{"formula": "B2 CdAg", "case": "in the MgAg lattice", "xc": "DFT (PBEsol)", "bulk modulus K [GPa]": 113}
{"formula": "L10 AgPd", "xc": "DFT (PBEsol)", "bulk modulus K [GPa]": 157}
{"formula": "Hf₃ZrNi₄Sn₄", "sg": "No. 215", "xc": "PET-OMAD-S (machine-learned potential)", "bulk modulus K [GPa]": 125}
{"formula": "Mg₃ZnSe₄", "sg": "No. 8", "xc": "DFT (PBEsol)", "bulk modulus K [GPa]": 51}
{"formula": "ScGaN₂", "sg": "No. 166", "case": "+1% equibiaxial strain in (0001)", "xc": "DFT (PBEsol)", "bulk modulus K [GPa]": 205}
{"formula": "rock-salt NaCl", "xc": "DFT (PBE)", "bulk modulus K [GPa]": 24, "measured": "bulk modulus = 24.1 GPa"}
{"formula": "rock-salt ZrN", "sg": "Fm-3m", "xc": "DFT (PBEsol)", "bulk modulus K [GPa]": 270, "measured": "bulk modulus = 248 GPa"}
{"formula": "Sc3InN4", "sg": "Pm-3m", "xc": "DFT (PBEsol)", "bulk modulus K [GPa]": 204}
{"formula": "B27 TiSi", "xc": "DFT (PBEsol)", "bulk modulus K [GPa]": 156}
{"formula": "Cs2ICl", "sg": "P4/mmm", "xc": "DFT (PBEsol)", "bulk modulus K [GPa]": 14}
{"formula": "AlGa3N4", "sg": "P-43m", "xc": "DFT (PBEsol)", "bulk modulus K [GPa]": 191}
{"formula": "NbCo₂Al", "sg": "No. 123", "xc": "DFT (PBEsol)", "bulk modulus K [GPa]": 210}
{"formula": "AlBPSb", "sg": "No. 156", "xc": "PET-MAD-S 1.6 (machine-learned potential)", "bulk modulus K [GPa]": 87}
{"formula": "LaCuO₂", "sg": "No. 12", "xc": "DFT (PBEsol)", "remark": "doubtful: it relaxed to a cell whose proportions differ from the given one's by over 8%", "bulk modulus K [GPa]": 110, "measured": "LaCuO2 (delafossite, rhombohedral, R-3m): bulk modulus = 154 GPa (powder, high-pressure XRD)"}
{"formula": "Cd₂BeSeTe₂", "sg": "No. 119", "xc": "PET-OMat-S (machine-learned potential)", "bulk modulus K [GPa]": 44}
{"formula": "Mg₃In", "sg": "No. 194", "xc": "DFT (PBEsol)", "bulk modulus K [GPa]": 43}
{"formula": "ZnSiN₂", "sg": "No. 160", "case": "-0.75% equibiaxial strain in (0001)", "xc": "PBE+D3(BJ)", "bulk modulus K [GPa]": 186}
{"formula": "Li4H3I", "sg": "Pm-3m", "xc": "DFT-LDA", "bulk modulus K [GPa]": 28}
{"formula": "NiCuAl₂", "sg": "No. 187", "xc": "DFT (PBEsol)", "bulk modulus K [GPa]": 137}
{"formula": "InBNP", "sg": "P3m1", "xc": "DFT-LDA", "bulk modulus K [GPa]": 146}
{"formula": "BN", "sg": "P-6m2", "xc": "rev-vdW-DF2", "bulk modulus K [GPa]": 138, "measured": "BN (zinc blende, F-43m): bulk modulus = 400 GPa (Brillouin scattering)"}
{"formula": "LaSc₃As₄", "sg": "No. 221", "xc": "DFT (PBEsol)", "bulk modulus K [GPa]": 81}
{"formula": "ScInN₂", "sg": "No. 123", "xc": "PET-OMat-S (machine-learned potential)", "bulk modulus K [GPa]": 177}
{"formula": "ZrTaGe₂", "sg": "No. 123", "xc": "DFT (PBEsol)", "bulk modulus K [GPa]": 141}
{"formula": "Cd4Se3S", "sg": "P-43m", "xc": "PET-OMAD-S (machine-learned potential)", "bulk modulus K [GPa]": 53}
{"formula": "fluorite-type PtSn2", "sg": "Fm-3m", "xc": "DFT (PBEsol)", "bulk modulus K [GPa]": 108}
{"formula": "Li₂CuSn", "sg": "No. 216", "xc": "PET-OMAD-S (machine-learned potential)", "bulk modulus K [GPa]": 56}
{"formula": "pyrite FeS₂", "case": "under 20 GPa", "xc": "DFT (PBEsol)", "bulk modulus K [GPa]": 273, "measured": "FeS2 (pyrite, Pa-3) at ambient pressure: bulk modulus = 147.9 GPa (from elastic constants)"}
{"formula": "VTaC₂", "sg": "No. 187", "xc": "DFT (PBEsol)", "bulk modulus K [GPa]": 259}
{"formula": "CsRb₃F₄", "sg": "No. 221", "xc": "PET-OMAD-S (machine-learned potential)", "bulk modulus K [GPa]": 27}
{"formula": "RuIr", "sg": "No. 123", "case": "in the NbIr lattice", "xc": "DFT (r2SCAN)", "bulk modulus K [GPa]": 168}
{"formula": "ZnHg₃Te₄", "sg": "No. 215", "xc": "PET-OMAD-S (machine-learned potential)", "bulk modulus K [GPa]": 43}